First-principles data

KLi₇Mn₂O₆ in C2/m, No. 12
functional: PBE+U
atomic volume: 12.0 Å³ per atom

BiRuO3 in R3c, -1.6% biaxial strain in the (0001) plane
functional: GGA-PBE
cell parameter a: 5.703 Å
cell length c: 13.14 Å
calculated density: 9.636 g/cc
nearest-neighbor distance averaged over all atoms: 2.120 Å
minimum distance from O to its nearest neighbors: 2.059 Å
maximum distance from O to its first-shell neighbors: 2.063 Å

Fe₂PtNi in Pmmm, No. 47, (010) in-plane biaxial strain of +3%
functional: GGA-PBEsol
maximum distance from Pt to its first-shell neighbors: 2.688 Å
relative change in the (010) interplanar spacing: -3.337 %

TiZrO₄ in R-3m, No. 166
functional: HSE
calculated smallest direct gap: 3.378 eV
measured: TiZrO4 (alloy, Pbcn): band gap 3.65 eV (diffuse reflectance at room temperature)

RbYHf₂O₆ in P4/mmm, No. 123
functional: HSE06@PBE
calculated energy band gap: 4.83 eV

Al₂PAs in Pmn2₁, No. 31
functional: GGA-PBEsol
harmonic mean of the directional hole effective masses: 0.339 m0
arithmetic mean of the Voigt and Reuss shear moduli: 40.88 GPa
Young's modulus (Voigt–Reuss–Hill average): 104.7 GPa
ν (Hill average): 0.280
empirical-model Hv: 6.173 GPa

BaSe in P63/mmc, at 0.5 GPa, started as wurtzite
functional: PET-OMat-S (machine-learned potential)
arithmetic mean of the Voigt and Reuss shear moduli: 7.27 GPa
Young's modulus (Voigt–Reuss–Hill average): 20.12 GPa
ΔH relative to the NaCl-type structure: 135.9 meV/atom

SnCrMnO4 in P212121
functional: PBE+U
largest on-site spin moment: 4.610 μB

Fe₇Ru in Im-3m, No. 229
functional: SevenNet-l3i5 (machine-learned potential)
remark: without LO-TO splitting
highest optical phonon frequency at Γ: 251 cm^-1

MgZn₂O₃ in P3m1, No. 156, P3m1-ordered, unlike-pair fraction 17%
functional: GGA-PBEsol
energy measured from that of the P3m1 ordering with an unlike-pair fraction of 33%: 2.445 meV/atom

Ge₂SiC in Cm, No. 8, +4.5% uniaxial strain parallel to [001]
functional: optB86b-vdW
mean density of states in a window of roughly ±0.2 eV centred on EF: 0.112 states/eV per atom

Sb₄S₂TeSeI₄ in Pm, No. 6, sheared by +3.6% between the [010] and [100] axes
functional: PBE+D3(BJ)
electron effective mass m*: 0.31 m0

Ti₂MoAl₅ in Pmm2, No. 25
functional: GGA-PBEsol
calculated energy band gap: 0.00 eV

Li₂NiW₂O₈ in P-1, No. 2, (010) in-plane biaxial strain of -1.5%
functional: GGA-PBEsol
calculated energy band gap: 0.70 eV

InAl₄PN₆ in P3m1, No. 156
functional: DFT-LDA
formation enthalpy: -0.99 eV per atom

copper dialuminide in I4/mmm, No. 139
functional: MACE-MPA-0 (machine-learned potential)
C11: 123.0 GPa
C12: 87.73 GPa
C13: 66.61 GPa
C33: 144.0 GPa
C44: -2.44 GPa

NaNiTi2O6 in C222
functional: PBE+U
net magnetization: 0.30 μB per atom

Ga₃PAs₂ in Imm2, No. 44
functional: GGA-PBE
atomic volume: 23.0 Å³ per atom

trilithium arsenide in P6₃/mmc, No. 194, lattice parameters set to Li₃Sb values
functional: GGA-PBEsol
bulk modulus B0: 15 GPa

Mg₃ZnO₄ in Cmmm, No. 65, +2.4% biaxial strain parallel to (001), zero out-of-plane strain
functional: HSE06+D3(BJ)-ATM
calculated energy band gap: 4.80 eV

B₂NP in P3m1, No. 156, +3% uniaxial strain parallel to [0001]
functional: GGA-PBEsol
cell parameter a: 2.866 Å
cell length c: 4.998 Å
calculated density: 3.111 g/cc
nearest-neighbor distance averaged over all atoms: 1.707 Å
minimum distance from P to its nearest neighbors: 1.852 Å
maximum distance from P to its first-shell neighbors: 2.040 Å

AuAlGa in F-43m, No. 216
functional: DFT-LDA
lowest zone-center optical phonon frequency (negative if imaginary): 168.7 cm^-1

CdTi2SiO6 in P-3m1
functional: PET-OMat-S (machine-learned potential)
arithmetic mean of the Voigt and Reuss shear moduli: 38.29 GPa
Young's modulus (Voigt–Reuss–Hill average): 105.6 GPa
C11: 198.6 GPa
C12: 146.0 GPa
C13: 112.5 GPa
C33: 184.6 GPa

InGa₃P₄ in R3m, No. 160
functional: PET-OMAD-S (machine-learned potential)
atomic volume: 21.4 Å³ per atom

MoSeTe in R3m, No. 160, sheared by +2.25% between the [1-100] and [11-20] axes
functional: GW (G₀W₀@PBE)
calculated smallest direct gap: 1.593 eV

HfNbO₄ in I-4m2, No. 119
functional: GGA-PBEsol
remark: doubtful: it includes the strain energy of another functional's geometry
formation enthalpy: -2.97 eV per atom

InAl4BN6 in P3m1
functional: GGA-PBE
electron effective mass m*: 0.43 m0

Cd2As3I in C2/c
functional: HSE06@PBE
calculated energy band gap: 1.23 eV

ZnIn2Se4 in Fmm2
functional: PET-OMAD-S+D3(BJ) (machine-learned potential)
atomic volume: 25.3 Å³ per atom
measured: ZnIn2Se4 (I-4): volume 26.60 Å³/atom (diffraction)

monoclinic ZrO2 in P21/c, -0.8% biaxial strain in the (010) plane
functional: GGA-PBEsol
atomic volume: 11.5 Å³ per atom
measured: unstrained ZrO2 (P21/c): volume 11.88 Å³/atom (diffraction)

InGa2AlP4 in Amm2, -3% biaxial strain in the (100) plane
functional: MACE-MPA-0 (machine-learned potential)
strain energy per atom: 19.21 meV/atom
average in-plane normal stress (+ tensile, − compressive): -4.572 GPa

antifluorite dilithium selenide, (110) in-plane biaxial strain of +1%
functional: GGA-PBE
atomic volume: 18.3 Å³ per atom
measured: unstrained Li2Se (Fm-3m): volume 18.05 Å³/atom (diffraction)